Computed values

Formula	Space group	System	Functional	Remark	Computed band gap E_g [eV]	observed
Hf4Hg4C3	R-3m, rhombohedral	-	r2SCAN	-	0.00	-
rutile lead(IV) oxide	-	-	HSE06	-	0.00	optical gap = 1.7 eV (β)
Th(NH2)N	P2_1, monoclinic	-	HSE06	-	3.66	-
MgSiO3	P-1	-	r2SCAN	-	5.22	MgSiO3 (enstatite, Pbca): band gap = 8.8 eV (300 K, normal-incidence specular reflectance)
In4SnGe3O14	R-3m, rhombohedral	-	r2SCAN	-	1.75	-
ReMnRh2	P4/mmm, tetragonal	-	r2SCAN	-	0.00	-
perovskite barium tin oxide	-	start: r²SCAN	GW (G0W0@r²SCAN)	-	2.97	band gap = 3.1 eV (perovskite)
NaLuS2	R-3m	-	HSE06	-	3.28	-
CsCl-type AuCd	-	-	r2SCAN	-	0.00	-
Hf2V2AsP	Cmmm, orthorhombic	-	r2SCAN	-	0.00	-
UWO6	R-3, rhombohedral	-	r2SCAN	-	2.02	-
alpha-GeTe	R3m	-	HSE06	-	0.72	optical gap = 0.8 eV (crystalline, approximate absorption edge, probably Burstein-shifted above the true gap)
Li3MgAlTe2Se2	Pnma, orthorhombic	-	HSE06	-	3.13	-
Sr2AlH4I3	P2_1, monoclinic	-	HSE06	-	4.65	-
Pr4O4Se3	Amm2, orthorhombic	-	DD-r²SCANH	4f levels left out	2.62	band gap = 1.87 eV (diffuse reflectance)
copper(I) tetrathiophosphate	P6_3mc, hexagonal	-	HSE06	-	1.22	-